Sc2Zr2Se3S3 (space group Pm) | GGA-PBEsol | average volume per atom 22 A^3/atom
MgNi6Ga8 (space group R-3) | r²SCAN | average volume per atom 14 A^3/atom
rhombohedral TiLu2MgO6 (space group R-3) | GGA-PBEsol | average volume per atom 11 A^3/atom
SrGeV2O8 (space group C2/m) | PET-OMat-S (machine-learned potential) | average volume per atom 15 A^3/atom
cubic SnNbBa2O6 (space group Fm-3m) | GGA-PBEsol | average volume per atom 15 A^3/atom
tetragonal In4Ti2Ca (space group I4/mmm) | PET-OMat-S (machine-learned potential) | average volume per atom 23 A^3/atom
Cu2HgGeSe3Te (space group Amm2) | GGA-PBEsol | average volume per atom 24 A^3/atom
Al7P4Sb2As (space group P1) | vdW-DF2 | average volume per atom 25 A^3/atom
tetragonal TiInAgCu2Se4 (space group P-42m) | DFT-LDA | average volume per atom 24 A^3/atom
monoclinic ScY5N6 (space group C2/m) | PET-MAD-S 1.6 (machine-learned potential) | average volume per atom 14 A^3/atom
monoclinic bismuth dioxide (space group C2/c) | GGA-PBEsol | average volume per atom 14 A^3/atom [lab value: volume 13.98 Å³/atom (diffraction)]
hexagonal ZnAg4Sr (space group P-6m2) | GGA-PBEsol | average volume per atom 20 A^3/atom
BaCaRh6Ge4 (space group P6/mmm) | MS-B86bl | average volume per atom 18 A^3/atom
tetragonal Zn2Rh4CdGe (space group P4/mmm) | r²SCAN | average volume per atom 14 A^3/atom
rhombohedral CaSrNI (space group R-3m) | HSE | average volume per atom 25 A^3/atom
double perovskite TaAlCa2O6 | r²SCAN+rVV10 | average volume per atom 11 A^3/atom